1. Zn3BeS2Se2 [Amm2]: r2SCAN volume 19.7 Å³/atom
2. PbGe9 [R3m]: MACE-MPA-0 (machine-learned potential) volume 25.0 Å³/atom
3. Ga5InBa4Si2 [Imm2]: PBEsol volume 27.8 Å³/atom
4. ordered Hf0.5Zr1.5Pd [P4mm]: PBEsol volume 19.3 Å³/atom
5. SnSe2 [I-42d], uniaxially strained by -4.5% along [110]: AM05 volume 32.3 Å³/atom; vs observed: unstrained SnSe2 (P-3m1): volume 25.73 Å³/atom (diffraction)
6. CuCsTe [P-6m2]: PBEsol volume 32.3 Å³/atom
7. VWGeSi3 [Amm2]: r2SCAN volume 13.5 Å³/atom
8. Mo2GaC MAX phase [P63/mmc], -1% uniaxial strain along [1-100]: HSE06 volume 13.0 Å³/atom
9. Al3BP3As [Pmm2], ε_biax = +0.5% in the (001) plane: PBEsol volume 18.6 Å³/atom
10. Be2Ge2PBi3 [C2]: PBEsol volume 24.6 Å³/atom
11. LaPbO2Br [I4mm]: SCAN volume 21.9 Å³/atom
12. Nb3Mo2WB6 [C2]: PBEsol volume 10.7 Å³/atom
13. Sn2SrN2 [R-3m]: r²SCAN+D3(BJ) volume 19.3 Å³/atom
14. SrMgO4 [C2]: PBEsol volume 12.1 Å³/atom
15. Au4Cu [I4/mmm]: PET-OMat-S (machine-learned potential) volume 16.7 Å³/atom
16. TiSiC2 [P3m1], uniaxially strained by -2% along [0001]: HSE06 volume 11.4 Å³/atom
17. V2Mo4C3 [P31m]: mBEEF volume 11.8 Å³/atom
18. Co2Fe3 [Fmmm]: PBEsol volume 11.0 Å³/atom
19. PdRh3Y4 [P4/mmm]: PBEsol volume 19.7 Å³/atom
20. In2AlGaSe4 [C2]: PET-MAD-S 1.6 (machine-learned potential) volume 28.2 Å³/atom
21. SbRh3 [Pm-3m], ε_biax = +2.4% in the (001) plane: HSE06 volume 15.3 Å³/atom
22. Sn2Pb2S3Se [R-3m], uniaxially strained by -3% along [0001]: r²SCAN+rVV10 volume 25.6 Å³/atom
23. GeSn6C [P3m1], ε_biax = +1.2% in the (0001) plane: HSE06 volume 29.0 Å³/atom
24. In2Ag2SeS3 [C2], ε_biax = +1% in the (001) plane: r2SCAN volume 25.6 Å³/atom
25. Al2CuLiS4 [I-4]: PET-MAD-S 1.6 (machine-learned potential) volume 19.0 Å³/atom
26. rhombohedral Bi [R-3m], ε_biax = +0.8% in the (11-20) plane: PBEsol volume 34.8 Å³/atom; vs observed: unstrained Bi (R-3m): volume 35.38 Å³/atom (diffraction)
27. ordered Ga0.2Al0.8P [Imm2]: N12 volume 19.8 Å³/atom
28. Zr6PtSb2 [P-62m]: LAK volume 22.8 Å³/atom
29. Ga3InP2Sb2 [R3m]: PBEsol volume 25.5 Å³/atom
30. CrAs2 [C2/m], uniaxially strained by +1.5% along [001]: HSE06 volume 14.8 Å³/atom
31. NbZrAs [I4/mmm]: optB88-vdW volume 18.7 Å³/atom
32. RuTa5 [C2/m]: r2SCAN volume 17.1 Å³/atom